Computed values

Calculations on PtNa2C6N6 [No. 162] (+1.5% (0001) biaxial strain, out-of-plane dimension fixed) with PET-OMAD-S (machine-learned potential) yield a strain-induced change in total energy of 0.977 meV/atom and an average in-plane normal stress (+ tensile, − compressive) of 0.568 GPa.
With r²SCAN, we obtain for Fe2TeSe6 [No. 136] a formation energy from the elements of -0.01 eV atom⁻¹.
With r²SCAN, we obtain for HgCdS2 [No. 123] an elastic Debye temperature θ_D of 229.9 K.
Calculations on Ag3ZnTi4Zr4 [No. 107] with AM05 (remark: doubtful: it includes the strain energy of another functional's geometry) yield a formation energy from the elements of -0.07 eV atom⁻¹.
Calculations on Ir2CoTi3Si3 [No. 156] with OFR2 (remark: doubtful: it includes the strain energy of another functional's geometry) yield a formation energy from the elements of -0.46 eV atom⁻¹.
With SevenNet-l3i5 (machine-learned potential), we obtain for GaLiCl4 [No. 82] (pressurized to 0.5 GPa) a mean atomic volume of 27.7 Å^3/atom.
With HSE06+D3, we obtain for MgGeO3 [No. 11] (uniaxially strained by -3% along [010]) a mean atomic volume of 11.9 Å^3/atom. As measured, unstrained MgGeO3 (C2/c) has a volume of 10.88 Å³/atom (293 K, diffraction).
Calculations on Sn5GeSi4 [No. 8] with MACE-MPA-0 (machine-learned potential) yield an isotropic shear modulus μ (Hill approximation) of 22.37 GPa, a Hill-averaged Young's modulus of 59.68 GPa, a Poisson's ratio from the Hill-averaged bulk and shear moduli of 0.334, an empirical Vickers hardness estimate of 3.378 GPa, a longitudinal wave velocity of the polycrystalline aggregate of 4.366 km s⁻¹ and a shear sound speed (polycrystalline) of 2.180 km s⁻¹.
With GGA-PBEsol, we obtain for Au4CdMg3Ba3 [No. 8] a mean atomic volume of 26.2 Å^3/atom.
Calculations on Sc4S3 [Cmmm] (-4.5% biaxial strain in the (001) plane) with r²SCAN yield a computed energy band gap of 0.00 eV.
Calculations on C12H36Br2P4Tc [I-42m] (at 3 GPa) with PBEsol+DMFT (remark: doubtful: the differences between the cells may be largely numerical noise or rounding) yield a computed energy band gap of 0.00 eV.
With HSE06+D3, we obtain for C12H10O2 [No. 14] an a of 9.053 Å, a lattice parameter b of 5.920 Å, a lattice parameter c of 9.439 Å, a D_calc of 1.276 g cm⁻³, an average nearest-neighbor distance of 1.163 Å and a lattice angle β of the conventional cell of 106.7 degrees.
Calculations on CuPtBa2 [No. 160] (ε_biax = -2.25% in the (0001) plane) with MS1 yield a density of states N(E) averaged over approximately E_F ± 0.2 eV of 0.915 states/eV per atom and an average band velocity magnitude at E_F of 3.063 10⁵ m/s.
With HSE06+D3, we obtain for HfZr2S5Te [P1] (P1 order with 44% unlike pairs) an energy relative to the P1 ordering with 67% unlike pairs of -0.109 meV/atom.
Calculations on WOBr2I2 [No. 2] (P-1 ordering, 57% unlike pairs) with LDA (remark: doubtful: it includes the strain energy of another functional's geometry) yield an energy difference ΔE with respect to the C2/m ordered configuration of 7.281 meV/atom.
Calculations on Al3Y4N7 [No. 160] with HSE yield a mean atomic volume of 11.8 Å^3/atom.
Calculations on GaAuTe2 [No. 140] with PET-MAD-S 1.6 (machine-learned potential) (remark: doubtful: it relaxed to a cell whose proportions differ from the given one's by over 8%) yield a formation energy from the elements of 0.05 eV atom⁻¹.
With r²SCAN, we obtain for Ni3CoPd2Fe2Mn4 [No. 107] a density of states N(E) averaged over approximately E_F ± 0.4 eV of 0.451 states/eV per atom, a spin polarization near E_F of -42.05 % and a maximum local spin moment of 3.872 μ_B.
With PET-OMat-S (machine-learned potential), we obtain for Ni7Pt [No. 187] a mean atomic volume of 11.5 Å^3/atom.
With r²SCAN, we obtain for La2WO6 [Pmn21] (-0.75% biaxial strain in the (001) plane) a harmonic average of the effective mass of holes over crystal directions of 2.639 mₑ, a strain-induced change in total energy of 1.144 meV/atom and an average in-plane normal stress (+ tensile, − compressive) of -1.609 GPa.
Calculations on TiCoPtZn [I-4m2] with LDA yield a computed energy band gap of 0.00 eV.
Calculations on Na2CuF4 [P21/c] (+2.4% biaxial strain in the (010) plane) with rSCAN yield a magnetic moment per atom of 0.14 μB/atom.
With GGA-PBEsol, we obtain for Zn7MgSe7Te [P3m1] a mean atomic volume of 23.5 Å^3/atom.
Calculations on WNb2Hf2C5 [No. 160] (ε_biax = +1.6% in the (0001) plane) with MACE-MPA-0 (machine-learned potential) yield a mean atomic volume of 11.8 Å^3/atom.